DFT results

rhombohedral BaTiO3, +0.75% [11-20] uniaxial strain; r²SCAN; cell volume per atom 13 Å3/atom [experiment: unstrained BaTiO3 (R3m): volume 12.84 Å³/atom (diffraction)]
monoclinic InGa2PSb2 (Cm, No. 8); DFT-LDA; cell volume per atom 27 Å3/atom
tetragonal NbZr2Zn3 (P4/mmm, No. 123); HISS; cell volume per atom 18 Å3/atom
hexagonal CdCu6Si (P-6m2, No. 187); AM05; cell volume per atom 12 Å3/atom
BaNiRuGe2 (F222); vdW-DF3-opt1; cell volume per atom 20 Å3/atom
tetragonal RbIn4I5 (I4/m, No. 87), (001) plane strained biaxially by +1.5%; r²SCAN+rVV10; cell volume per atom 44 Å3/atom
LaAu2ZnSn (F222); optB88-vdW; cell volume per atom 23 Å3/atom
L10 CoPt, +1% [001] uniaxial strain; TM; cell volume per atom 13 Å3/atom [experiment: unstrained CoPt (P4/mmm): volume 13.34 Å³/atom (diffraction)]
trigonal InCdGaF6 (P312, No. 149), (0001) plane strained biaxially by +1.2%; PET-MAD-S 1.6 (machine-learned potential); cell volume per atom 17 Å3/atom
cubic BaSiF6 (Fm-3m, No. 225), (001) plane strained biaxially by +3%; vdW-DF-cx; cell volume per atom 21 Å3/atom [experiment: unstrained BaSiF6 (R-3m): volume 13.08 Å³/atom (diffraction)]
rhombohedral CaNiSi2 (R-3m, No. 166); r²SCAN+rVV10; cell volume per atom 17 Å3/atom
tetragonal MgY2Cu (P4mm, No. 99); N12; cell volume per atom 24 Å3/atom
trigonal ordered ZnSe0.375Te0.625 (P3m1, No. 156); r²SCAN; cell volume per atom 26 Å3/atom
trigonal PdAuIn2 (P-3m1, No. 164); PET-OMat-S (machine-learned potential); cell volume per atom 22 Å3/atom
tetragonal ordered Hf1.5Zr0.25Ti0.25Pd (I4mm, No. 107); HSE03; cell volume per atom 19 Å3/atom
tetragonal ordered Ba0.5Ca0.5In0.25Ga0.75Al (I4mm, No. 107); r²SCAN; cell volume per atom 26 Å3/atom
cubic Pd3In (Pm-3m, No. 221), -1.6% [110] uniaxial strain; GGA-PBEsol; cell volume per atom 16 Å3/atom
rhombohedral Y2GaTe (R-3m, No. 166); r²SCAN; cell volume per atom 28 Å3/atom
tetragonal ordered KCaSb0.5As0.5 (P4mm, No. 99); GGA-PBEsol; cell volume per atom 35 Å3/atom
hexagonal ScPt2Zn3 (P6/mmm, No. 191); TM; cell volume per atom 16 Å3/atom
orthorhombic ordered Ga0.5Al0.5BP2 (Amm2, No. 38); r²SCAN; cell volume per atom 16 Å3/atom
MgCdSSe (P3m1); r²SCAN; cell volume per atom 26 Å3/atom
cubic FeSi (Pm-3m, No. 221); HISS; cell volume per atom 10 Å3/atom
tetragonal Ti2TaZrN4 (I4/mmm, No. 139); GGA-PBEsol; cell volume per atom 10 Å3/atom